At the r2SCAN+D3(BJ) level, a 2D sheet of monoclinic niobium tungsten telluride (NbWTe₄) (Cm, monoclinic) (1 monolayer) shows a formation energy of -0.19 eV/atom. At the PBEsol+DMFT level, Sr4CrMoO8 (Cmmm) shows a largest lasting magnetic moment of any d shell in the paramagnetic regime of 2.770 μB and a maximum instantaneous local moment of a d shell of 2.962 μB. At the mBEEF level, a sheet of PtTa2Se6 (C2/m) (1 layer) shows a density of states N(E) averaged over approximately E_F ± 0.2 eV of 0.144 states/eV per atom. At the r2SCAN-L level, a Hg-for-Au substitution in tetragonal Pd₂NiAu intermetallic (P4/mmm, tetragonal) (site fraction 1/8) (remark: doubtful: it includes the strain energy of another functional's geometry) shows a substitutional energy of 0.04 eV. According to GGA-PBEsol, a (10-10)-oriented slab of SrPtZn intermetallic (approximately 12 Å thick, indexed in the unit cell of the ordered structure) has a density of states N(E) averaged over approximately E_F ± 0.2 eV of 0.302 states/eV per atom. At the r²SCAN level, cubic YPo (Fm-3m, cubic) shows a mean atomic volume of 31.8 Å³/atom. As measured, it has a volume of 30.53 Å³/atom (diffraction). At the HSE level, a Rh-for-Nb substitution (12-fold site) in tetragonal niobium selenide (Nb₅Se₄) (I4/m, tetragonal) (site fraction 1/15) shows a substitutional energy of 0.37 eV. At the r²SCAN level, the (010) facet of monoclinic La₃Pd₂Sn₄ intermetallic (C2/m, monoclinic) (4.7 Å thick film) shows an average distance from each atom to its closest neighbor of 2.748 angstrom, a height difference between the highest and lowest nuclei in the film of 3.019 angstrom and a minimum distance between any two atoms of 2.598 angstrom. According to GGA-PBEsol, Sc2SiGe (Pm) has a density of states N(E) averaged over approximately E_F ± 0.4 eV of 0.519 states/eV per atom and a ScSi–ScGe mixing energy (Cmcm endmembers as reference) of 7.132 meV per atom. According to GGA-PBEsol, the (110) facet of tetragonal La₃Cu₂Zn intermetallic (P4/mmm, tetragonal) (10.3 Å thick film) has a work function of 2.80 eV. According to HSE, a Pt-for-Si substitution in trigonal InSiTe₃ (P-31m, trigonal) (site fraction 1/6) (remark: doubtful: it includes the strain energy of another functional's geometry) has a substitutional energy of 1.06 eV. At the GGA-PBEsol level, the (010) surface of Au4Sn2Bi3 (C2/m) (6.3 Å film) shows a surface energy σ of 0.63 J/m^2. At the HISS level, the (100) facet of tetragonal strontium gallium aluminum selenide (SrGaAlSe₄) (P4/nbm, tetragonal) (15.3 Å thick film) shows a theoretical VBM–CBM gap of 3.39 eV. According to HISS, the (11-20) surface of CsRhSe2 (P-3m1) (11.6 Å film) has an ionisation energy of 3.69 eV. At the HSE03 level, a Pd-for-Au substitution in NiAs-type AuSn (site fraction 1/16) shows a density of states N(E) averaged over approximately E_F ± 0.4 eV of 0.304 states/eV per atom. At the GGA-PBEsol level, a Ga-for-Si substitution (site 2 of 2) in tetragonal MgBeSi₂As₄ (I-4, tetragonal) (site fraction 1/10) shows a substitutional energy of 0.15 eV. At the HISS level, the (010) surface of Co3PdNi6 (P21/m) (5.2 Å film) (remark: doubtful) shows a work function of 4.12 eV. According to TM, Ta3Ru (Fm-3m) has a density of states N(E) averaged over approximately E_F ± 0.4 eV of 0.654 states/eV per atom. At the HSE03 level, monoclinic indium aluminum oxide (InAl₃O₆) (Cm, monoclinic) shows a theoretical VBM–CBM gap of 4.75 eV. At the r²SCAN level, a (100)-oriented slab of Fe₂CoPdNi₂ intermetallic (approximately 11 Å thick, indexed in the unit cell of the ordered structure) shows a density of states N(E) averaged over approximately E_F ± 0.2 eV of 0.779 states/eV per atom, a spin polarisation near the Fermi level of -65.30 % and a maximum atom-resolved spin moment of 3.223 μB. At the r²SCAN level, FePt4 (I4/m) shows a bulk modulus B of 246 GPa. At the DFT-LDA level, a neutral Ga-on-Al antisite (next to 2 As and 2 P) in tetragonal GaAl₄P₂As₃ (I-4m2, tetragonal) (50-atom simulation cell, with respect to the elemental phases) (remark: doubtful: it includes the strain energy of another functional's geometry) shows an energy of formation of 0.39 eV. At the EAM (force field) level, monoclinic Ti₂CuNiAl₁₀ intermetallic (Pm, monoclinic) shows a mean atomic volume of 16.1 Å³/atom. According to GGA-PBEsol, the (11-20) facet of rhombohedral YNi₄Ga₂Al intermetallic (R-3m, rhombohedral) (6.0 Å thick film) has a density of states N(E) averaged over approximately E_F ± 0.2 eV of 0.617 states/eV per atom.